Computed values

1. AgCl(10-10) slab (space group P6_3mc, #186), 10.9 Å film: DFT (PBE) (remark: doubtful: it includes the strain energy of another functional's geometry) surface formation energy 0.06 J/m²
2. TiHfTaNbO8 (space group P-1, #2): PBEsol+U (remark: doubtful) density of electronic states g(E) within roughly 0.4 eV on either side of the Fermi level 0.294 states/eV per atom, spin polarization ratio near the Fermi energy 5.29 %
3. WPdGe (space group P-62m, #189): DFT (PBE) density of electronic states g(E) within roughly 0.4 eV on either side of the Fermi level 0.663 states/eV per atom
4. TaNb2CN2 (space group P3m1, #156): LAK density of electronic states g(E) within roughly 0.4 eV on either side of the Fermi level 0.377 states/eV per atom
5. Bi2O2BrCl (space group Imma), Pb substituting for Bi (site 2 of 2), 1 in 8: r2SCAN+rVV10 (remark: doubtful: it includes the strain energy of another functional's geometry) energy of substitution 1.21 eV
6. LaTaO4(010) slab (space group P2/c, #13), 5.7 Å film: r2SCAN+D3(BJ)-ATM calculated direct band gap 4.902 eV
7. Bi2Te3 (space group R-3m): PBE+D3(BJ) atomic volume 33.4 Å3/atom [lab value: volume = 33.95 Å³/atom (diffraction)]
8. Janus PtSSe (space group P3m1, #156): PBE+D3(BJ) (remark: doubtful) density of electronic states g(E) within roughly 0.2 eV on either side of the Fermi level 0.149 states/eV per atom